First-principles data

1. Ta2NbVS8 (Pmm2): r2SCAN+D3(BJ) unit-cell edge length a 3.298 Å, unit-cell edge length b 12.23 Å, unit-cell parameter c 5.715 Å, density 5.491 g/cm³, mean nearest-neighbour distance 2.436 Å
2. Bi4 S3 Te3 (Pmn2₁): r2SCAN+D3(BJ) unit-cell edge length a 4.167 Å, unit-cell edge length b 13.01 Å, unit-cell parameter c 11.57 Å, density 6.961 g/cm³, mean nearest-neighbour distance 2.758 Å, minimum first-shell coordination distance d_min of Te 2.895 Å
3. CH₄ (I-43m), at 1 GPa: HSE06+D3 (remark: doubtful: two programs disagree under rVV10) unit-cell edge length a 4.309 Å, (V − V0)/V0 -14.83 %
4. Ba2 Ir1 O4 (I4/mmm): r2SCAN unit-cell edge length a 4.011 Å, unit-cell parameter c 13.35 Å, density 8.208 g/cm³, mean nearest-neighbour distance 2.213 Å, minimum first-shell coordination distance d_min of O 2.005 Å, distance from O to its farthest first-shell neighbor 2.060 Å; vs measured: a = 4.03, c = 13.333 Å (K2NiF4-type layered perovskite, tetragonal)
5. Bi1 In2 La1 Te4 (P2/m), +1.2% biaxial strain in the (001) plane: r2SCAN unit-cell edge length a 8.069 Å, unit-cell edge length b 4.646 Å, unit-cell parameter c 8.184 Å, density 6.232 g/cm³, mean nearest-neighbour distance 3.261 Å, minimum first-shell coordination distance d_min of Te 3.213 Å
6. Cl6 Mg1 V2 (C2/m): r2SCAN+D3(BJ) (remark: not the ground state) unit-cell edge length a 13.09 Å, unit-cell edge length b 3.618 Å, unit-cell parameter c 8.500 Å, density 2.885 g/cm³, mean nearest-neighbour distance 2.484 Å, β (conventional cell) 104.3 deg
7. O1 Sc3 Zn1 (Pm-3m): r2SCAN unit-cell edge length a 4.346 Å, density 4.374 g/cm³, mean nearest-neighbour distance 2.353 Å, mean separation ⟨d⟩ between oxygen and its 6 closest neighbors 2.173 Å
8. SrIn2O4 (Pnma), -1% biaxial strain in the (010) plane: r2SCAN unit-cell edge length a 9.751 Å, unit-cell edge length b 3.298 Å, unit-cell parameter c 11.42 Å, density 6.894 g/cm³, mean nearest-neighbour distance 2.212 Å, minimum first-shell coordination distance d_min of In 2.129 Å; vs measured: SrIn2O4 (Pnma): a = 9.809, b = 3.265, c = 11.449 Å (diffraction, on the paper's own axes)
9. Ga2 N1 P1 (R3m), +1.5% biaxial strain in the (0001) plane: r2SCAN unit-cell edge length a 3.577 Å, unit-cell parameter c 34.53 Å, density 4.802 g/cm³, mean nearest-neighbour distance 2.089 Å, minimum first-shell coordination distance d_min of P 2.262 Å, distance from P to its farthest first-shell neighbor 2.343 Å
10. PdFeOTe (P4/nmm), -1.5% uniaxial strain along [110]: PBEsol unit-cell edge length a 3.852 Å, unit-cell parameter c 8.308 Å, density 8.244 g/cm³, mean nearest-neighbour distance 2.310 Å, minimum first-shell coordination distance d_min of Fe 1.927 Å, distance from Fe to its farthest first-shell neighbor 1.927 Å
11. Br5 Cs2 I1 Ti1 (I4mm): r2SCAN unit-cell edge length a 7.811 Å, unit-cell parameter c 10.89 Å, density 4.199 g/cm³, mean nearest-neighbour distance 2.852 Å, minimum first-shell coordination distance d_min of Cs 3.882 Å, distance from Cs to its farthest first-shell neighbor 3.909 Å
12. Ba4SrO5 (I4/m): r2SCAN unit-cell edge length a 8.649 Å, unit-cell parameter c 5.472 Å, density 5.817 g/cm³, mean nearest-neighbour distance 2.664 Å
13. Mg1 Pb2 Se3 (P-3m1), +2.4% biaxial strain in the (0001) plane: PBEsol unit-cell edge length a 4.257 Å, unit-cell parameter c 10.06 Å, density 7.104 g/cm³, mean nearest-neighbour distance 2.933 Å, minimum first-shell coordination distance d_min of Mg 2.829 Å, distance from Mg to its farthest first-shell neighbor 2.829 Å
14. stannite-type Cu₂ZnSnS₄: r2SCAN unit-cell edge length a 5.404 Å, unit-cell parameter c 10.85 Å, density 4.604 g/cm³, mean nearest-neighbour distance 2.320 Å; vs measured: a = 5.434, c = 10.856 Å (single crystal, single-crystal diffraction), density = 4.567 g/cm³ (kesterite, powder, X-ray density, X-ray diffraction)
15. Ge5 P6 Sn1 (Cm), at 6 GPa: r2SCAN+D3(BJ) unit-cell edge length a 6.228 Å, unit-cell edge length b 10.77 Å, unit-cell parameter c 7.477 Å, density 4.602 g/cm³, mean nearest-neighbour distance 2.318 Å, minimum first-shell coordination distance d_min of Sn 2.468 Å
16. Gd2 O2 Se1 (P-3m1): PBEsol unit-cell edge length a 3.852 Å, unit-cell parameter c 6.814 Å, density 8.070 g/cm³, mean nearest-neighbour distance 2.428 Å, mean separation ⟨d⟩ between selenium and its 6 closest neighbors 2.972 Å; vs measured: a = 3.873, c = 6.854 Å (diffraction)
17. Si1 Sn2 Ti3 Zr3 (P-62m): r2SCAN unit-cell edge length a 7.288 Å, unit-cell parameter c 3.876 Å, density 6.359 g/cm³, mean nearest-neighbour distance 2.721 Å
18. Al2 Sr1 Zn2 (P4/mmm): r2SCAN unit-cell edge length a 4.198 Å, unit-cell parameter c 5.781 Å, density 4.438 g/cm³, mean nearest-neighbour distance 2.733 Å
19. Pb3 S2 Se4 Sn3 (C2), +1% biaxial strain in the (010) plane: r2SCAN unit-cell edge length a 7.462 Å, unit-cell edge length b 12.87 Å, unit-cell parameter c 7.459 Å, density 6.681 g/cm³, mean nearest-neighbour distance 2.871 Å, minimum first-shell coordination distance d_min of S 2.736 Å
20. C3 Mo2 W1 (Amm2): r2SCAN unit-cell edge length a 2.824 Å, unit-cell edge length b 2.911 Å, unit-cell parameter c 15.13 Å, density 10.99 g/cm³, mean nearest-neighbour distance 2.191 Å
21. C2 F6 S1 (P2₁/m), at 4 GPa: r2SCAN+D3(BJ) unit-cell edge length a 5.208 Å, unit-cell edge length b 6.739 Å, unit-cell parameter c 5.889 Å, density 2.801 g/cm³, mean nearest-neighbour distance 1.436 Å, minimum first-shell coordination distance d_min of F 1.345 Å
22. Ni5 Ta1 (Cmmm): r2SCAN unit-cell edge length a 3.596 Å, unit-cell edge length b 10.61 Å, unit-cell parameter c 3.615 Å, density 11.43 g/cm³, mean nearest-neighbour distance 2.493 Å
23. Ba6 Ga1 In1 O10 (I-42m), +1.5% biaxial strain in the (001) plane: r2SCAN unit-cell edge length a 7.352 Å, unit-cell parameter c 12.02 Å, density 5.974 g/cm³, mean nearest-neighbour distance 2.274 Å, minimum first-shell coordination distance d_min of In 2.029 Å, distance from In to its farthest first-shell neighbor 2.029 Å
24. Ni2 Si2 Sr1 (I4/mmm): r2SCAN unit-cell edge length a 4.049 Å, unit-cell parameter c 10.21 Å, density 5.180 g/cm³, mean nearest-neighbour distance 2.478 Å, minimum first-shell coordination distance d_min of Si 2.292 Å, distance from Si to its farthest first-shell neighbor 2.292 Å